Compound, Space group, lab value, Method, N(E) within ~0.2 eV of EF [states/eV per atom], Fermi-surface average of vF [10⁵ m/s], Degree of spin polarisation around EF [%], Largest on-site spin moment [μB]
Fe3Si, No. 225, "ordered moment 1.35 μB (DO3 ordered, for Fe, polarized neutron diffraction)", SCAN+rVV10, 0.718, 4.010, -36.36, 2.558